Simulation summary

crystal & space group & case & theory & remark & maximum zone-center phonon frequency (no LO-TO splitting) [cm^-1] & experiment \\
\hline
tetragonal Mg2CdN2 & I4/mmm, tetragonal & same cell size and shape as Mg2ZnN2 & PBEsol & without LO-TO splitting & 810 & - \\
BaLu2Se4 & Fd-3m & - & r2SCAN & without LO-TO splitting & 199 & - \\
orthorhombic CsZn2 & Imma, orthorhombic & same cell size and shape as CsHg2 & PBEsol & without LO-TO splitting & 127 & - \\
tetragonal AgCu2I4 & I-4, tetragonal & - & PBEsol & without LO-TO splitting & 175 & - \\
monoclinic Zr2Co2NiPd & C2/m, monoclinic & - & EAM (force field) & without LO-TO splitting & 341 & - \\
trigonal RuCoPbO6 & P312, trigonal & at 4 gigapascals & MACE-MPA-0 (machine-learned potential) & without LO-TO splitting & 583 & - \\
cubic ZrPt3 & - & - & PET-OMAD-S (machine-learned potential) & without LO-TO splitting & 170 & - \\
Ga5P2As3 & I-4m2 & - & PBEsol & without LO-TO splitting & 355 & - \\
Ge3O4 & P21/c & +0.75% uniaxial strain along [001] & rVV10 & without LO-TO splitting & 711 & - \\
orthorhombic Y4S3O4 & Amm2, orthorhombic & - & r2SCAN+D3(BJ) & without LO-TO splitting & 572 & - \\
GeO2 & Cc & - & r2SCAN & without LO-TO splitting & 1008 & GeO2 (rutile, P42/mnm): highest zone-centre phonon 870 cm⁻¹ (single crystal, B2g, Raman) \\
orthorhombic ZrSSe & Pnma, orthorhombic & - & PET-OMAD-S (machine-learned potential) & without LO-TO splitting & 308 & - \\
monoclinic InGaPSb & P2_1/m, monoclinic & - & HSE06 & without LO-TO splitting & 330 & - \\
trigonal In6N3PAs2 & P31m, trigonal & at 2 gigapascals & r2SCAN & without LO-TO splitting & 509 & - \\
tetragonal InAs & I4/m, tetragonal & - & PBEsol & without LO-TO splitting & 164 & InAs (F-43m): highest zone-centre phonon 214.8 cm⁻¹ \\
monoclinic In3GaP3As & Pm, monoclinic & at 6 gigapascals & PBEsol & without LO-TO splitting & 381 & - \\